| Formula | Space group | Case | Functional | Result | lab value |
|---|---|---|---|---|---|
| InTi2N MAX phase | - | at a pressure of 12 GPa | DFT (PBEsol) | cell length a 2.981 Å; cell length c 13.63 Å; density ρ 7.112 g cm⁻³; ⟨dNN⟩ 2.253 Å; minimum distance from N to its nearest neighbors 2.047 Å; longest N bond length in the first coordination shell 2.047 Å | InTi2N (P63/mmc) at ambient pressure: a = 3.077, c = 14.021 Å (powder, X-ray diffraction); InTi2N (hexagonal, P63/mmc) at ambient pressure: density 6.54 g/cm³ (X-ray density) |
| Mg3FeCr8O16 | Cm | - | PBE+U | cell length a 10.35 Å; unit-cell parameter b 6.027 Å; cell length c 10.36 Å; cell angle beta (conventional cell) 108.8 degrees | - |